DFT results

Task: estimate the WC result for tetragonal WO3 [P4/ncc] (-0.75% uniaxial strain along [001]).
Answer: electron band mass 0.24 m_0
Measurements on unstrained WO3 (P21/c) find an electron mass of 0.9 m_e (298 K, approximate value).

Task: estimate the r2SCAN result for BaAu3Cu2 [P6/mmm] (on the lattice of BaPt3Cu2).
Answer: average nearest-neighbor distance 2.696 angstrom and mean bond length between the Au site and its 8 nearest neighbours 2.678 angstrom

Task: estimate the PBEsol result for cubic BaSrPbRuO₆ [F4̄3m, #216] (remark: not the ground state).
Answer: average volume per atom 14.4 A^3/atom

Task: estimate the EV93 result for trigonal Li₂AgF₃ [P3̄m1, #164] (at p = 4.5 GPa) (remark: doubtful).
Answer: reciprocal of the direction-averaged inverse hole effective mass 2.993 m_0

Task: estimate the r2SCAN+rVV10 result for Pb4Bi4Se5Te5 [Pm] (+2.4% biaxial strain in the (001) plane).
Answer: length of lattice vector a 7.717 angstrom, b-axis length 4.462 angstrom, unit-cell parameter c 16.93 angstrom, ρ 7.683 g/cm^3, average nearest-neighbor distance 3.038 angstrom and shortest bond length from Bi to its first coordination sphere 2.865 angstrom

Q: What does PET-OMAD-S (machine-learned potential) give for tetragonal NbVRu₄Zn₂ [P4/mmm, #123] (uniaxial [110] strain of +1%)?
A: The E(ε) − E(0) is 1.248 meV/atom and the uniaxial stress σ (positive in tension) is 2.956 GPa.

Task: estimate the PBEsol result for A-type Y2O3 [P-3m1] (-2% uniaxial strain along [11-20]).
Answer: reciprocal of the direction-averaged inverse hole effective mass 0.875 m_0, E(ε) − E(0) 1.460 meV/atom and uniaxial stress σ (positive in tension) -1.731 GPa

Task: estimate the r2SCAN result for orthorhombic Ta₃B₄ [Immm, #71].
Answer: E_form -0.81 eV per atom

Task: estimate the HSE06 result for rhombohedral Cd₅Zn₂Se₃Te₄ [R3m, #160].
Answer: computed E_g (direct) 1.048 eV

Task: estimate the r2SCAN result for orthorhombic Ag₅Pt₅Sn₂ [Pmmm, #47].
Answer: average volume per atom 17.1 A^3/atom

Q: What does WC give for orthorhombic IrPtCuAl₃ [Pmm2, #25]?
A: The electronic density of states near the Fermi level (within about 0.2 eV) is 0.508 states/eV per atom.

Task: estimate the LDA result for tetragonal NiO [I4/mmm, #139] (up-up-down spin configuration).
Answer: maximum site-projected spin moment 1.182 μ_B
In the lab, NiO (Fm-3m) shows an ordered moment of 1.77 μB (for Ni).

Task: estimate the PBEsol result for orthorhombic Ag₄Co [Ibam, #72] (remark: doubtful).
Answer: magnetic moment per atom 0.32 μ_B/atom

Task: estimate the PET-OMAD-S+D3(BJ) (machine-learned potential) result for rhombohedral YOBr [R3̄m, #166] (keeping the YOCl lattice).
Answer: single-crystal elastic constant C44 40.95 GPa and ν_H 0.309

Q: What does LDA give for In3PAsSb [Pm] (+2% biaxial strain in the (001) plane)?
A: The E(ε) − E(0) is 8.127 meV/atom and the average in-plane stress (tensile positive) is 2.183 GPa.

Task: estimate the PET-OMat-S (machine-learned potential) result for LiHg2AlSe4 [I-42m].
Answer: E_form -0.64 eV per atom

Q: What does HSE06 give for tetragonal Zr₄N₂O₅ [I4cm, #108]?
A: The electron band mass is 0.78 m_0.

Q: What does PBEsol give for AgCu [R-3m] (-1.5% uniaxial strain along [0001])?
A: The average volume per atom is 14.2 A^3/atom.

Task: estimate the PBEsol result for hexagonal Sn₂ZnN [P6₃/mmc, #194] (remark: doubtful).
Answer: electronic density of states near the Fermi level (within about 0.2 eV) 0.388 states/eV per atom

Q: What does Stillinger-Weber (force field) give for trigonal ordered CdSe₀.₃₇₅Te₀.₆₂₅ [P3m1, #156]?
A: The average volume per atom is 31.5 A^3/atom.

Q: What does PBEsol give for HfZrSn2S8 [C2/m] (+2.4% biaxial strain in the (001) plane) (remark: doubtful: the gap is so narrow that the bands may be crossed or inverted)?
A: The computed band gap E_g is 0.10 eV.

Task: estimate the r2SCAN+rVV10 result for ZrTiO4 [Pmmm] (remark: doubtful: it includes the strain energy of another functional's geometry).
Answer: E_form -3.54 eV per atom
In the lab, ZrTiO4 (alloy, Pbcn) shows a formation enthalpy of -2024 kJ/mol, or -3.496 eV/atom (298.15 K, oxide-melt solution calorimetry).

Q: What does PBEsol give for monoclinic Hg₃SeTe₂ [Cm, #8] (Imm2 ordered phase)?
A: The average volume per atom is 32.7 A^3/atom.

Q: What does r2SCAN give for orthorhombic Zr₃Hf₂TiGe₂P [Amm2, #38] (Amm2 site ordering, fraction of unlike pairs = 33%)?
A: The E_form is -0.95 eV per atom.